Calculated properties

GeSiO4 (#14), neutral vacant O site (next to 1 Ge and 2 Si), 36-atom host supercell / r2SCAN / mean outward shift of the defect site's first shell of neighbours -0.032 Å / largest shift of a host atom 0.301 Å
Mg8Ta3NbO18 (#143) / HSE06 / volume 10.7 Å³ per atom
Bi2Sb2Se3Te3 (#12), neutral vacant Sb site, 30-atom host supercell / rVV10 (remark: doubtful: the moment doesn't fit the electron count, so bands are partly filled on this k-mesh) / net spin moment of the cell 1.213 μB / largest spin moment on one atom 0.151 μB
CsHPtF6 (#5), neutral F self-interstitial, vs. pure elements, 36 atoms/cell / r2SCAN / formation energy -0.93 eV
(010) Cu2In2Sb surface (#12), d_slab = 11.5 Å / LDA / density of states within about 0.2 eV of the Fermi level 0.368 states/eV per atom
Sc8SnSb5 (I-4), neutral Sn-on-Sb antisite (site 2 of 2), 28-atom cell, from the pure elements / r2SCAN+rVV10+SOC (remark: doubtful: it includes the strain energy of another functional's geometry) / formation energy 0.63 eV
In5N2PAs2 (R3m) / r2SCAN+SOC (remark: doubtful: it includes the strain energy of another functional's geometry) / formation energy -0.06 eV per atom
Hf3V (Fm-3m) / MS2 (remark: doubtful: it includes the strain energy of another functional's geometry) / energy of mixing from V and Hf in the Im-3m structure 21.72 meV/atom
SrCaZnP2 (#36), Lu incorporated on the Sr sublattice, 1/6 substitution / r2SCAN / lattice constant a 4.137 Å / lattice constant b 15.95 Å / lattice constant c 6.953 Å / mean distance from the doped site to its 5 nearest neighbours 2.882 Å / change in volume per atom -1.981 %
yttrium orthoaluminate perovskite, Co incorporated on the Al sublattice, 1/8 substitution / PBEsol (remark: doubtful: two programs disagree under PBEsol) / substitution energy 6.45 eV
(100) Pd3Te2 surface (#63), d_slab = 7.8 Å / r2SCAN (remark: doubtful) / density of states within about 0.2 eV of the Fermi level 0.512 states/eV per atom
NaFeH3 (#194), Li incorporated on the Fe sublattice, 1/6 substitution / MS-B86bl / density of states within about 0.4 eV of the Fermi level 0.218 states/eV per atom / spin polarisation near the Fermi level -99.80 % / net spin moment of the cell 9 μB / largest spin moment on one atom 3.278 μB
Y3Sc2Al2N7 (C2/m) / HISS / computed widest gap near the Fermi level 1.582 eV / computed gap between filled and empty levels 1.582 eV
LaNi4Ge2 (#140) / r2SCAN / volume 14.6 Å³ per atom
(100) KAgInCl6 surface (#5), d_slab = 13.8 Å / PBEsol / computed band gap 0.00 eV
SrIr2Zn (R-3m), Ni substituting for Ir, 1 in 16 / PBEsol / density of states within about 0.4 eV of the Fermi level 0.670 states/eV per atom
AuCuSi (#216), neutral O interstitial defect, 24-atom host supercell / r2SCAN / largest shift of a host atom 1.044 Å
SrVP2O8 (#12), Se incorporated on the O sublattice (site 2 of 3), 1/24 substitution / HSE06 (remark: doubtful: it includes the strain energy of another functional's geometry) / substitution energy 3.65 eV
MgRh2NiN (#123), neutral vacant Mg site, 30-atom host supercell / HSE06 / density of states within about 0.4 eV of the Fermi level 0.387 states/eV per atom
Ba3FeSn2O9 (P-3m1) / PBEsol+DMFT / largest lasting moment of a d shell in the paramagnet 3.907 μB / largest instantaneous moment of a d shell 4.049 μB
MoTlOCl4 (#5), ultrathin sheet, 1L / MS-PBEl / net magnetic moment 0.14 μB per atom
2H-tungsten disulfide, ultrathin sheet, 4-layer / r2SCAN+rVV10 / ionization potential 5.31 eV [lab value: WS2 (R3m): ionisation energy 5.74 eV (film, 1 layer)]
NaCN (sodium cyanide) (#62) / PBEsol / density 1.033 g/cm³ / mean distance to the nearest neighbour 1.592 Å / lattice constant a 9.857 Å / lattice constant b 4.297 Å / lattice constant c 7.441 Å / mean distance from Na to its 4 nearest neighbours 2.454 Å [lab value: NaCN (Fm-3m): density 1.596 g/cm³]
Sr2RuFeO6 (C2/m), neutral Fe vacancy, 40-atom cell / r2SCAN+rVV10 / net spin moment of the cell 24 μB / largest spin moment on one atom 3.971 μB